| compound | symmetry | measured | method | result |
|---|---|---|---|---|
| O2Si | Pn-3m, #224 | O2Si (P3221): volume = 13.03 Å³/atom (diffraction) | r2SCAN | average volume per atom 9 Å³ per atom |
| fcc Au(100) on top of tetragonal ZnF2(110) | - | - | r²SCAN+rVV10 | shortest film–substrate distance 2.45 Å; interface dipole Δ -0.345 eV |
| orthorhombic CaSO4(100) on top of rhombohedral Sb2Te2Se(0001) | - | - | r²SCAN+rVV10 | ideal work of separation (W_sep) 0.240 J/m^2; shortest film–substrate distance 3.27 Å; interface dipole Δ -0.0503 eV |
| pyrochlore La2Zr2O7(110)/monoclinic As2Se3(010) heterointerface | - | - | r²SCAN+rVV10 with HSE06 band edges | valence band step from the substrate to the film -1.12 eV; conduction band step from the substrate to the film 2.46 eV |